Q: What does RPA@r2SCAN give for CoNiCuGa₂ (P3m1)?
A: The formation energy is -0.1 eV per atom.

Q: What does DFT (LDA) give for MgTaCu2 (Fm-3m)?
A: The lowest optical phonon at the zone centre (negative if imaginary) is 143.7 cm⁻¹.

Task: estimate the DFT-r2SCAN result for CsSbCl₆ (R-3) (under biaxial strain of +1.2% in the (0001) plane).
Answer: lattice constant a 9.856 Å, lattice constant c 8.963 Å, density 3.087 g/cm³, mean distance to the nearest neighbour 2.553 Å, shortest distance from Cl to its first shell of neighbours 2.396 Å and longest distance from Cl to its first shell of neighbours 2.396 Å

Q: What does HSEsol give for La₃Ga₂ (I4/mmm) (under biaxial strain of -1.5% in the (001) plane) (remark: doubtful: it relaxed to a cell whose proportions differ from the given one's by over 8%)?
A: The volume is 29 Å³ per atom.

Task: estimate the PET-OMat-S (machine-learned potential) result for BeAl₂SiAs₄ (I-42m).
Answer: bulk modulus 70 GPa

Task: estimate the DFT-PBEsol result for Ta5Nb3AlGaGe2 (P1).
Answer: formation energy -0.3 eV per atom

Q: What does DFT-HSE06 give for Ba₂GaTaO₆ (Fm-3m)?
A: The computed band gap is 5.5 eV.

Q: What does MACE-MPA-0 (machine-learned potential) give for LuTaO₄ (P2/c)?
A: The volume is 13 Å³ per atom.
Experiment gives it a volume of 11.92 Å³/atom (diffraction).